Computed values

Experimentally, unstrained CSi (3C, F-43m) has a smallest direct gap of 6.0 eV (298 K). At the HSE06@PBE level, 14H-CSi (+3% (10-10) biaxial strain) shows a theoretical smallest direct gap of 3.866 eV.
According to PBE0@PBE, GeN8Sn5 (Pm, no. 6) has a theoretical smallest direct gap of 1.816 eV.
According to B3LYP, Cd2GeO6Sn (R3, no. 146) (at 16 GPa) has a theoretical smallest direct gap of 3.392 eV.
According to HSE06, an ultrathin sheet of CdSe has a theoretical smallest direct gap of 2.583 eV.
According to PBE0@PBE, alpha-CsFO2S (Pnma, no. 62) has a theoretical smallest direct gap of 7.101 eV.
According to PBEsol, MgPbSSe (P3m1, no. 156) (at 2 GPa) has a theoretical smallest direct gap of 1.063 eV.
According to AM05, Sn3SiO8 (Pmmm) (-1% biaxial strain in the (010) plane) has a theoretical smallest direct gap of 0.732 eV.
As measured, GaP (P63mc) has a band gap of 2.19 eV (nanostructure, film, 10 K, photoluminescence excitation). At the HSE06@PBE level, wurtzite GaP (P63mc) (-0.5% biaxial strain in the (0001) plane) shows a theoretical smallest direct gap of 2.120 eV.
At the HSE06@PBE level, W3MoO12 (P4) (+0.75% biaxial strain in the (001) plane) shows a theoretical smallest direct gap of 1.823 eV.
According to HSE06, Be2InN2Cl (P-6m2) has a theoretical smallest direct gap of 1.912 eV.
At the PBE level, Cd3S2Te (I-4m2, no. 119) shows a theoretical smallest direct gap of 0.501 eV.
According to PBE, CdTe2Zn (P3m1, no. 156) has a theoretical smallest direct gap of 0.619 eV.